Computed values

With GGA-PBEsol, we obtain for ScBiO<sub>3</sub> in Cc, No. 9 a volume of 13.5 Å³ per atom. Experimentally, ScBiO3 (C2) has a volume of 13.73 Å³/atom (diffraction).